Computed values

Within LDA, a 2D slab of epsilon-InSe (2 layers) is found to have an ionization potential (IP) of 5.71 eV.

A 2D slab of thorium telluride (ThTe3) (space group P2_1/m) (2 layers) was studied in LDA, where its ionization potential (IP) equals 5.71 eV.

Within r2SCAN, a slab model of the (11-20) surface of lithium gallium telluride (LiGaTe2) (about 11 Å thick (on the ordered crystal's own axes)) is found to have an ionization potential (IP) of 5.43 eV.

Within PBEsol, the (110) surface of chalcopyrite CuInS2 (space group I-42d) (3.9 Å film) is found to have an ionization potential (IP) of 5.29 eV. Experiment gives CuInS2 (I-42d) an ionisation energy of 5.05 eV.

A 2D slab of tungsten molybdenum telluride (WMoTe4) (space group C2/m) (1 layer) was studied in rev-vdW-DF2, where its ionization potential (IP) equals 5.00 eV.

the wurtzite AlN (11-20) surface (6.3 Å film) was studied in PBE+D3, where its ionization potential (IP) equals 5.79 eV. In the lab, AlN (P63mc) shows an ionisation energy of 9.5 eV (air-exposed epitaxial film, unchanged after sputter and anneal, synchrotron ARUPS).

A 2D slab of Ge2CO2 (space group I-4m2) (4 layers) was studied in HSE06, where its ionization potential (IP) equals 8.40 eV.

The (0001) surface of Li3Bi (space group P63/mmc) (4.2 Å film) was studied in PBEsol, where its ionization potential (IP) equals 2.98 eV. When Li3Bi (Fm-3m) is measured, the ionisation energy is 3.6 eV (photoemissive threshold).

Within HSE06, a (11-20)-oriented surface of zinc tin nitride (ZnSnN2) (space group R3m) (6.8 Å film) is found to have an ionization potential (IP) of 5.88 eV.

The (110) surface of CuP2 (space group P21/c) (3.5 Å film) was studied in r²SCAN+D3(BJ), where its ionization potential (IP) equals 4.97 eV.

A (010)-oriented surface of scandium selenide (Sc2Se3) (space group Pnma) (7.6 Å film) was studied in HSE06, where its ionization potential (IP) equals 6.70 eV.

A (110)-oriented surface of titanium tin sulfide (TiSnS4) (space group Imma) (7.6 Å film) was studied in LDA, where its ionization potential (IP) equals 6.04 eV.

A slab model of the (110) surface of mercury telluride (HgTe) (about 7 Å thick, with Se for the outermost Te) was studied in PBEsol, where its ionization potential (IP) equals 5.43 eV.

The (110) surface of K2NaCl3 (space group I4/mmm) (6.2 Å film) was studied in PBE, where its ionization potential (IP) equals 6.30 eV.

A slab model of the (11-20) surface of calcium aluminum silicide (CaAl2Si2) (about 8 Å thick, with Sr for the outermost Ca) was studied in PBEsol, where its ionization potential (IP) equals 3.30 eV.

the Al3As2Sb (100) surface (space group Imm2) (6.2 Å film) was studied in PBEsol+D3(BJ), where its ionization potential (IP) equals 5.10 eV.

the Ga2NAs (11-20) surface (space group R3m) (7.1 Å film) was studied in LDA, where its ionization potential (IP) equals 5.01 eV.

A 2D slab of Zn2PbGeO4 was studied in PBE (remark: doubtful), where its ionization potential (IP) equals 4.28 eV.

Within PBEsol+D3(BJ), the wurtzite SiC (10-10) surface (5.4 Å film, hydrogen-capped) is found to have an ionization potential (IP) of 5.04 eV.

A (001)-oriented surface of hafnium tin oxide (HfSnO4) (space group P2/c) (7.9 Å film) was studied in PBE, where its ionization potential (IP) equals 5.94 eV.

Within LDA, the La4N2S3 (100) surface (space group Pnnm) (6.8 Å film) (remark: doubtful: the cells may differ in a second way, such as a distortion that only some of them made, so their differences needn't come from the stated change) is found to have an ionization potential (IP) of 4.94 eV.

A (10-10) film of GaSb (about 11 Å thick) was studied in PBEsol+D3(BJ), where its ionization potential (IP) equals 4.39 eV.

Within r2SCAN, the tetragonal KHF2 (100) surface (8.2 Å film) is found to have an ionization potential (IP) of 8.60 eV.

the wurtzite CdS (10-10) surface (7.2 Å film) was studied in PBE+D3(BJ), where its ionization potential (IP) equals 6.04 eV. As measured, CdS (P63mc) has an ionisation energy of 7.26 eV (photoemission).